First-principles data

PET-OMAD-S+D3(BJ) (machine-learned potential) predicts that Hg7Se5Te2 (No. 160) (+1.5% biaxial strain in the (0001) plane) has a volume of 29.9 Å³ per atom.
r²SCAN predicts that PbCdSe2 (No. 156) (at 2 GPa) has a volume of 32.0 Å³ per atom.
r2SCAN+rVV10 predicts that Si7C6Ge (No. 160) (at 2 GPa) has a volume of 11.5 Å³ per atom.
GGA-PBEsol gives Ce2FeGe4 (No. 38) (-2% uniaxial strain along [100]) a volume of 19.3 Å³ per atom.
DFT-LDA gives Ag2SbF8 (No. 12) a volume of 13.4 Å³ per atom.
GGA-PBEsol gives Pd3Pt3Ge8 (No. 10) (P2/m order with 0% unlike pairs) a volume of 17.3 Å³ per atom.
HSE06+D3(BJ) gives C18H16S2 (No. 14) (at 4.5 GPa) a volume of 8.0 Å³ per atom. Measurements on C18H16S2 (P21/c) at ambient pressure find a volume of 10.58 Å³/atom (300 K, diffraction).
r²SCAN gives Cs2SiF6 (No. 225) a volume of 19.5 Å³ per atom. In the lab, it shows a volume of 19.52 Å³/atom (diffraction).